## Th2N2BrCl (P4mm, tetragonal), 1/1 SL
DFT (r2SCAN) results
mass per unit volume: 8.143 g/cm3
mean nearest-neighbor separation: 2.661 angstrom
cell parameter a: 4.088 angstrom
length of lattice vector c: 7.411 angstrom
avg. distance from Br to its 18 NNs: 3.611 angstrom
avg. distance from Cl to its 18 NNs: 3.559 angstrom

## In3NPAs (P3m1, trigonal)
PBE+D3(BJ) results
density of states within about 0.4 eV of the Fermi energy: 0.121 states/eV per atom

## yttrium aluminum oxide (YAlO3) (R-3c, rhombohedral)
BLYP results
ΔEf: -3.50 eV atom⁻¹
measured: YAlO3 (perovskite, Pnma): formation enthalpy = -1813.4 kJ/mol, or -3.7589 eV/atom (298 K)

## BiSnSbTe4, two-dimensional (2D) nanosheet
HSEsol results
calculated band gap Eg: 0.88 eV

## SiS2-type BeBr2
PBE+D3(BJ) results
reciprocal of the direction-averaged inverse hole effective mass: 2.534 mₑ

## cadmium mercury zinc sulfide (CdHgZn2S4) (P3m1, trigonal), 1/1 SL
Stillinger-Weber (force field) results
isotropic shear modulus μ (Hill approximation): 32.58 GPa
modulus of elasticity (Hill average): 86.39 GPa
elastic stiffness c11: 133.8 GPa
elastic stiffness c12: 59.48 GPa
elastic stiffness c13: 56.36 GPa
elastic stiffness c33: 132.1 GPa

## GaSbAl2N2As2 (P3m1, trigonal), 1/1 SL
MACE-MPA-0 (machine-learned potential) results
isotropic shear modulus μ (Hill approximation): 13.22 GPa
modulus of elasticity (Hill average): 37.59 GPa
elastic stiffness c11: 107.7 GPa
elastic stiffness c12: 81.84 GPa
elastic stiffness c13: 60.62 GPa
elastic stiffness c33: 104.5 GPa

## Cd3SSe2 (Imm2, orthorhombic)
PET-OMAD-S+D3(BJ) (machine-learned potential) results
mean atomic volume: 26.1 Å³ per atom

## GeSb2STe3, two-dimensional (2D) nanosheet, bilayer, 180° twist, Te on top of Te
DFT (LDA) results
remark: doubtful: the k-mesh, or the interpolation on it, may be too coarse
workfunction: 4.48 eV

## Co2Pt2CuNi intermetallic (Pmn21, orthorhombic), 2/2 SL
PET-OMat-S (machine-learned potential) results
ΔEf: -0.06 eV atom⁻¹

## W2Ti2CN (Imm2, orthorhombic)
revTPSS results
remark: doubtful: it includes the strain energy of another functional's geometry
ΔEf: -0.57 eV atom⁻¹

## Al4P2AsSb (I-4, tetragonal)
DFT-PBEsol results
reciprocal of the direction-averaged inverse hole effective mass: 0.373 mₑ

## WSTe, two-dimensional (2D) nanosheet, parallel-stacked bilayer, S on top of W
DFT (LDA) results
remark: doubtful
ionization potential (IP): 3.52 eV

## NiCoSi2Ge2 (P4mm, tetragonal), 1/1 SL
DFT-PBE results
ΔEf: -0.28 eV atom⁻¹

## indium gallium aluminum oxide (InGa2AlO6) (R3, rhombohedral)
DFT (LDA) results
mean atomic volume: 9.9 Å³ per atom

## wurtzite InSb
DFT-PBEsol results
mean atomic volume: 34.7 Å³ per atom
measured: InSb (F-43m): volume = 33.98 Å³/atom (diffraction)

## silver lithium bismuth antimonide (Ag2Li4BiSb) (P4/mmm, tetragonal), 1/1 SL
DFT-PBEsol results
remark: doubtful: the cells may differ in a second way, such as a distortion that only some of them made, so their differences needn't come from the stated change
mass per unit volume: 6.717 g/cm3
mean nearest-neighbor separation: 2.858 angstrom
cell parameter a: 4.339 angstrom
length of lattice vector c: 7.539 angstrom
avg. distance from Sb to its 8 NNs: 2.842 angstrom
avg. distance from Bi to its 8 NNs: 2.907 angstrom

## thiogallate-type Al2CdS4
DFT-PBE results
mass per unit volume: 3.005 g/cm3
mean nearest-neighbor separation: 2.316 angstrom
cell parameter a: 5.634 angstrom
length of lattice vector c: 10.26 angstrom
avg. distance from Al to its 4 NNs: 2.275 angstrom
measured: density = 3.04 g/cm³ (direct experimental density, not x-ray), a = 5.564, c = 10.32 Å (thiogallate)

## ordered W0.5Mo0.5Ni3 (P-6m2, hexagonal)
RPBE results
ΔEf: -0.03 eV atom⁻¹

## NaLiTaNbO6 (R3), 2 + 2 superlattice
DFT (r2SCAN) results
ΔEf: -2.87 eV atom⁻¹

## Al3P2As (Cm, monoclinic)
DFT-PBEsol results
avg. distance from Al to its 4 NNs: 2.399 angstrom

## cadmium bromide (CdBr2), two-dimensional (2D) nanosheet, bilayer, 180° twist, Br on top of Br
rev-vdW-DF2 results
EA: 4.38 eV

## Hf3Ta3Ti2 intermetallic (Pmmm, orthorhombic), 1/1 SL
RPBE results
magnetization M: 0.19 μB per atom

## tungsten nitride (WN) (P63/mmc, hexagonal)
PET-OMat-S (machine-learned potential) results
ΔEf: -0.28 eV atom⁻¹
measured: WN (δ, WC-type, P-6m2): formation enthalpy = -24.5 kJ/mol, or -0.127 eV/atom (298 K)